First-principles data

Ag2InGaS4 (space group I-4, #82) | hybrid DFT (HSE06) | formation energy per atom -0.60 eV per atom
Al4TiGeO10 (space group Amm2) | DFT (r2SCAN) | formation energy per atom -3.00 eV per atom
CaLaAsTe (space group R3m, #160) | DFT (LDA) | computed VBM–CBM gap 0.57 eV
SrCaPtAu (space group F-43m) | SG4 | mean atomic volume 23.4 Å³/atom
BaPdCuGa (space group R3m, #160), under biaxial strain of -1.5% in the (0001) plane | hybrid DFT (HSE06) | electronic DOS in a window of about ±0.2 eV centered on the Fermi energy 0.569 states/eV per atom | average band velocity magnitude at EF 5.730 10⁵ m/s | mean in-plane stress σ∥ (positive = tensile) -2.359 GPa
MgAg2SiSe2S2 (space group Pc, #7) | DFT (PBEsol) (remark: doubtful) | static relative permittivity 9.0
LaRhAs (space group I4_1md, #109), under biaxial strain of -1.5% in the (001) plane | DFT (PBEsol) | mean atomic volume 21.1 Å³/atom; vs experimental value: unstrained LaRhAs (I41md): volume = 21.84 Å³/atom (diffraction)
rutile GeO2 (space group P4_2/mnm, #136), +1.5% [001]/[100] shear strain | GLLB-SC | computed VBM–CBM gap 3.57 eV; vs experimental value: unstrained GeO2 (rutile, P42/mnm): band gap = 4.68 eV (10 K, optical absorption)
Ba2CuO3 (space group Immm, #71), under biaxial strain of -1.5% in the (001) plane | DFT (r2SCAN) (remark: without LO-TO splitting) | highest-frequency Γ mode without LO–TO splitting 445 cm-1
Ta4WRe (space group P4/mmm, #123) | DFT (PBEsol) | K0 254 GPa
Ba3HfZrTiO9 (space group P3m1) | DFT (r2SCAN) | min. optical phonon freq. at Γ (imag. as negative) 89.05 cm-1
Mg2Cd5STe6 (space group R3m, #160), under biaxial strain of +1.2% in the (0001) plane | DFT (PBEsol) | min. optical phonon freq. at Γ (imag. as negative) 16.78 cm-1
HfTiBS (space group P-3m1, #164) | RPA@r²SCAN | formation energy per atom -1.23 eV per atom
W3N (space group P6322) | DFT (PBEsol) | basal-plane resistivity due to electron-phonon scattering at room temperature 51.00 μΩ-cm | phonon contribution to the c-axis resistivity at room temperature 41.99 μΩ-cm | dimensionless electron–phonon coupling λel-ph 0.735 | mean free path of electrons at room temperature 2.671 nm
ZnHg4Se2Te3 (space group I-4m2, #119) | Stillinger-Weber (force field) | mean atomic volume 30.3 Å³/atom
Ga3NPSb (space group P3m1, #156), P = 2 GPa | MACE-MPA-0 (machine-learned potential) | mean atomic volume 19.5 Å³/atom